crystal  symmetry  case  theory  remark  result  experiment
tetragonal MgPbO2  P4/nmm  -  DFT (PBEsol)  -  cell parameter a 3.979 Å; unit-cell edge length c 9.104 Å; ρ 6.072 g/cm³; nearest-neighbor distance averaged over all atoms 2.155 Å; minimum distance from Mg to its nearest neighbors 1.990 Å; d_max from Mg to its first coordination shell 1.990 Å  -
trigonal Li2ZrN2  P-3m1  +3% uniaxial strain along [11-20]  PET-OMat-S+D3(BJ) (machine-learned potential)  -  volume 10.0 Å³/atom  -
Co4N  Pm-3m  -  HSEsol  -  maximum spin magnetic moment on a single atom 1.971 μB  Co4N (Pm-3m): ordered moment = 1.75 μB (film, for Co, 17 K, polarised neutron reflectivity at 0.5 T)
MgAu2SiS4  -  freestanding sheet  HSE06@PBE  -  ionization potential (IP) 5.94 eV  -
rhombohedral ordered Cs0.5Na0.5H  R-3m  -  PET-OMat-S (machine-learned potential)  without LO-TO splitting  highest Γ-point phonon frequency 756 1/cm  -
hexagonal Li3P  P63/mmc  +3% biaxial strain in the (0001) plane  revPBE+D3(BJ)  -  computed electronic band gap 0.78 eV  -
rhombohedral Zr6TiN7  R-3m  +1.5% biaxial strain in the (0001) plane  DFT-LDA  -  volume 11.5 Å³/atom  -
RbNaH4N2  Pm  at 3 GPa  HSE06@PBE  -  computed Eg (direct) 3.233 eV  -